According to r2SCAN, La2Rh4NiPdB2 (space group I4/mmm) has an atomic volume of 15.3 Å3/atom.

As measured, unstrained LuVO4 (I41/amd) has a volume of 12.80 Å³/atom (298 K, diffraction). At the r2SCAN+rVV10 level, zircon-type lutetium vanadate (space group I41/amd) (+0.8% equibiaxial strain in (001)) shows an atomic volume of 12.8 Å3/atom.